DFT results

At the HSE06@PBE level, the (010) face of AgBi₂S₃Br (P2₁/m) (8.0 Å film) shows an electron affinity of 4.10 eV.
At the PBEsol level, the (11-20) face of WC-type NbN (7.3 Å film) shows a work function of 4.10 eV. As measured, NbN (phase not stated) has a work function of 3.92 eV.
At the PW91 level, Hf₃TaTi₄Si₈ (Pm) (remark: doubtful: it includes the strain energy of another functional's geometry) shows an energy of formation of -0.71 eV/atom.
According to PBE0@PBE, the (010) face of SiGe₂N₄ (P2₁/m) (6.0 Å film) has an ionization energy of 7.44 eV.
According to PBEsol, Zr₆FeS₂ (P-62m) has an energy of formation of -0.84 eV/atom.
At the PBE level, the (11-20) face of C₃Si₅ (R3m) (4.8 Å film) shows a density of states within about 0.2 eV of the Fermi level of 0.258 states/eV per atom.
According to RPBE, Si substituting for B in a sheet of BSb (1 in 16) (remark: doubtful) has an electron affinity of 4.34 eV.
At the PBE level, the (11-20) surface of SiC (P3m1) (9.3 Å film) (remark: doubtful: it includes the strain energy of another functional's geometry) shows a surface energy of 2.56 J/m2. Experimentally, SiC (hexagonal, P63mc) has a mean surface energy of 3 J/m².
At the PBE level, As_Ga (q = 0) in cubic GaAs (54-atom cell) (remark: doubtful) shows a net spin moment of the cell of 0.250 μB and a largest spin moment on one atom of 0.019 μB.
According to PBE, the (010) face of TiSi₂ (Immm) (11.9 Å film) has a mean distance to the nearest neighbour of 2.627 Å, a distance between the film's outermost nuclei of 10.32 Å and a shortest distance between two atoms of 2.576 Å.
At the r2SCAN level, Hf_In (site 2 of 3) in In₃GaAlSb₅ (R3m) (1 in 12) (remark: doubtful: the moment doesn't fit the electron count, so bands are partly filled on this k-mesh) shows a net spin moment of the cell of 0.778 μB and a largest spin moment on one atom of 0.293 μB.
According to r2SCAN, the (100) face of KNi₂Se₂ (I4/mmm) (7.7 Å film) has a calculated band gap of 0.00 eV. Measurements on bulk KNi2Se2 (I4/mmm) find a band gap of 0 eV (metallic, no gap).
At the PBE level, the (001) face of CoNi₂Si₆ (Immm) (5.7 Å film) shows a mean distance to the nearest neighbour of 2.320 Å, a distance between the film's outermost nuclei of 3.862 Å and a shortest distance between two atoms of 2.312 Å.
At the RPBE level, the (001) face of fcc Au (8.2 Å film) (remark: doubtful: it includes the strain energy of another functional's geometry) shows a surface energy of 0.56 J/m2. When Au (Fm-3m) is measured, the mean surface energy is 1.39 J/m² (polycrystal).
At the GLLB-SC level, a neutral O interstitial in LiF (Fm-3m) (32-atom cell) shows a calculated gap between filled and empty levels of 6.910 eV.
At the PBE level, the (010) face of Cd₃Zn₂Se₄Te (Cm) (4.3 Å film) shows a surface energy of 0.19 J/m2.
According to PBE, hcp Co has a density of states within about 0.2 eV of the Fermi level of 0.811 states/eV per atom, a mean Fermi velocity of 3.885 10⁵ m/s, a spin polarisation near the Fermi level of -63.27 % and a largest spin moment on one atom of 1.683 μB. Experiment gives it an ordered moment of 1.71 μB (powder, for Co).
According to PBE+D3, Ag₃CuI₄ (P-43m) has a bulk modulus of 33 GPa.
According to PBEsol, Ru2Al3 (I4/mmm) has a density of states within about 0.4 eV of the Fermi level of 0.320 states/eV per atom.
At the PBEsol level, the (100) surface of Co2ZrSi2 (I4/mmm) (7.4 Å film) shows a density of states within about 0.2 eV of the Fermi level of 0.999 states/eV per atom.
At the LDA level, an atomically thin sheet of alpha-V₂O₅ (Pmmn) (1 layer) shows a mean electron mass of 2.31 m_e.
At the revPBE level, In_Mg (next to 1 Se and 3 Te) in Mg₃SeTe₂ (P6₃mc) (1 in 18) (remark: doubtful) shows a net spin moment of the cell of 0.333 μB and a largest spin moment on one atom of 0.055 μB.
According to PBEsol, the (110) surface of BeCo (Pm-3m) (7.3 Å film) has a net moment of 0.28 μB/atom.
At the PBE+D3(BJ) level, AlVTe₄ (P2/m) shows a mean spacing of the layers of 6.113 Å.